Simulation summary

With DFT-PBEsol, we obtain for HfGeSi2O8 (space group Imm2) (+1% biaxial strain in the (001) plane) a V/N of 9.7 Å³/atom.

Calculations on ZnTe (space group F-43m) (+1.6% uniaxial strain along [001]) with PBE0 yield a calculated electronic band gap of 2.44 eV. Experiment gives unstrained ZnTe (F-43m) a band gap of 2.2 eV (approximate).

With DFT-r2SCAN, we obtain for Ti2MgO4 (space group Fd-3m) ((001) biaxial strain, ε = -2.4%) a calculated density of 4.121 g cm⁻³, a ⟨d_NN⟩ of 1.963 Å, a distance from titanium to the closest atom in its first coordination shell of 2.033 Å, a longest Ti–neighbour distance in the first coordination sphere of 2.053 Å and a strain perpendicular to the (001) plane of 2.773 %. Experiment gives unstrained Ti2MgO4 (spinel, Fd-3m) a density of 4.05 g/cm³ (pycnometry).

With DFT-r2SCAN, we obtain for YGaBN3 (space group P3m1) a calculated direct gap E_g,dir of 1.537 eV.

With PET-OMat-S (machine-learned potential), we obtain for AgAuPd2 (space group C2/m) (remark: without LO-TO splitting) an ω_max(Γ) of 188 cm^-1.

With PET-OMat-S (machine-learned potential), we obtain for SiNb2N3 (space group P-3m1) a V/N of 10.0 Å³/atom.

Calculations on Zn2As2O7 (zinc pyroarsenate) (space group C2/m) with DFT-PBEsol yield a calculated density of 5.007 g cm⁻³, a ⟨d_NN⟩ of 1.754 Å, a length of lattice vector a of 6.567 Å, a lattice parameter b of 8.497 Å, a c lattice constant of 4.800 Å and a lattice parameter β (conventional cell) of 103.6 degrees.

With DFT-PBEsol, we obtain for Ag8S (space group Immm) (input structure: Imm2) a V/N of 18.4 Å³/atom.

Calculations on CNb2 (space group P-3m1) with DFT-PBE yield a V/N of 14.1 Å³/atom.

Calculations on a sheet of TaSnS4 with DFT (LDA) yield a mean density of states in a window of roughly ±0.2 eV centred on E_F of 0.423 states/eV per atom.

With PET-OMAD-S+D3(BJ) (machine-learned potential), we obtain for InGaAlP3 (space group Cm) (Cm order with 57% unlike pairs) an E_rel (reference: Cm ordering, 71% unlike pairs) of 9.029 meV per atom.

Calculations on NiTiF6 (space group Fm-3m) with WC yield a total magnetic moment per atom of 0.25 μB per atom.

Calculations on Mn2PI (space group Cm) (-3% strain along [100], no Poisson relaxation) with DFT-PBE yield a ⟨d_NN⟩ of 2.543 Å, a distance from iodine to the closest atom in its first coordination shell of 3.002 Å and a longest I–neighbour distance in the first coordination sphere of 3.146 Å.

Calculations on Pd3Sn (space group Pm-3m) (with the lattice vectors of CoPd3) with DFT-PBEsol yield a calculated electronic band gap of 0.00 eV.

Calculations on rock-salt scandium monoantimonide with DFT-PBE yield a V/N of 25.6 Å³/atom. Experiment gives it a volume of 25.05 Å³/atom (diffraction).

Calculations on NbTi2Si6 (space group C222) (+0.75% uniaxial strain along [010]) with DFT-PBE yield a length of lattice vector a of 4.759 Å, a lattice parameter b of 8.285 Å, a c lattice constant of 6.595 Å, a calculated density of 4.562 g cm⁻³, a ⟨d_NN⟩ of 2.574 Å and a distance from silicon to the closest atom in its first coordination shell of 2.547 Å.